Calculated properties

Within DFT-LDA, Cu<sub>2</sub>GaInO<sub>4</sub> [P-3m1, trigonal] is found to have an average volume per atom of 11.9 A^3/atom.
ZrTaS3Te [P3m1] was studied in PBE+D3(BJ), where its average volume per atom equals 21.3 A^3/atom.
Within GGA-PBE, Ga3AlAsSb3 [P3m1] (-2% biaxial strain in the (10-10) plane) is found to have an average volume per atom of 27.7 A^3/atom.
Measurements on InSb (F-43m) find a volume of 34.12 Å³/atom (diffraction). wurtzite indium monoantimonide was studied in DFT-LDA, where its average volume per atom equals 34.0 A^3/atom.
N<sub>3</sub>Nb<sub>2</sub>Ta [C2/m, monoclinic] (at 5 GPa) was studied in PET-OMat-S (machine-learned potential), where its average volume per atom equals 10.9 A^3/atom.
Mo2CuAl5 [P4/mmm] was studied in PET-MAD-S 1.6 (machine-learned potential), where its average volume per atom equals 14.5 A^3/atom.
AlGaN<sub>2</sub> [P3m1, trigonal] (+2% axial strain in the [0001] direction) was studied in DFT-LDA, where its average volume per atom equals 10.8 A^3/atom.
In experiments on SiO2 (C2/c), the volume is 12.71 Å³/atom (diffraction). coesite (silicon(IV) oxide) [C2/c, monoclinic] was studied in GGA-PBE, where its average volume per atom equals 11.7 A^3/atom.
Within SevenNet-l3i5+D3(BJ) (machine-learned potential), LiAlSe2 [#33] is found to have an average volume per atom of 22.6 A^3/atom.
Within MACE-MPA-0 (machine-learned potential), HfO<sub>6</sub>TaZr [P3m1, trigonal] is found to have an average volume per atom of 10.9 A^3/atom.
AsCl<sub>4</sub>N<sub>2</sub>P [Cm, monoclinic] was studied in PBE+D3(BJ), where its average volume per atom equals 23.8 A^3/atom.
Al<sub>2</sub>As<sub>3</sub>In<sub>2</sub>P [Pmm2, orthorhombic] was studied in GGA-PBE, where its average volume per atom equals 25.6 A^3/atom.
MoNbS<sub>2</sub>Se<sub>2</sub> [P3m1, trigonal] was studied in GFN1-xTB (tight binding), where its average volume per atom equals 17.9 A^3/atom.
Within r2SCAN meta-GGA, Ru<sub>6</sub>Ta<sub>5</sub>Ti [P2/m, monoclinic] (at 3 GPa) is found to have an average volume per atom of 15.4 A^3/atom.
Within MS2, monoclinic Cr<sub>3</sub>Se<sub>4</sub> [C2/m, monoclinic] (+1% axial strain in the [010] direction) is found to have an average volume per atom of 19.7 A^3/atom.
Experiment gives PbSe (Fm-3m) a volume of 28.71 Å³/atom (diffraction). rock-salt lead monoselenide was studied in r²SCAN+SOC, where its average volume per atom equals 29.2 A^3/atom.
Within EAM (force field), ZrTaCu2 [P4mm] (at 4 GPa) is found to have an average volume per atom of 14.9 A^3/atom.
Within GGA-PBEsol, Ge<sub>2</sub>Hf<sub>2</sub>O<sub>10</sub>Zr [R3m, rhombohedral] is found to have an average volume per atom of 10.1 A^3/atom.
Within GGA-PBEsol, rhombohedral Al1 Ga1 In2 O6 [R3] (-1.5% strain applied along the [1-100] axis) is found to have an average volume per atom of 10.6 A^3/atom.
N<sub>8</sub>W<sub>3</sub> [Cmmm, orthorhombic] was studied in SevenNet-0 (machine-learned potential) (remark: doubtful: it relaxed to a cell whose proportions differ from the given one's by over 8%), where its average volume per atom equals 13.0 A^3/atom.
AuBa<sub>2</sub>SbSe<sub>4</sub> [Pmmm, orthorhombic] was studied in PET-OMAD-S (machine-learned potential), where its average volume per atom equals 30.2 A^3/atom.
As measured, Na2OSb2Ti2 (I4/mmm) has a volume of 20.40 Å³/atom (diffraction). Within GGA-PBE, Na<sub>2</sub>OSb<sub>2</sub>Ti<sub>2</sub> [I4/mmm, tetragonal] is found to have an average volume per atom of 20.7 A^3/atom.
Within GGA-PBE, HfMg<sub>2</sub>O<sub>6</sub>Si [R3, rhombohedral] is found to have an average volume per atom of 10.3 A^3/atom.
Within DFT-LDA, SnSeTe [P3m1] (-0.75% uniaxial strain along [1-100]) is found to have an average volume per atom of 26.5 A^3/atom.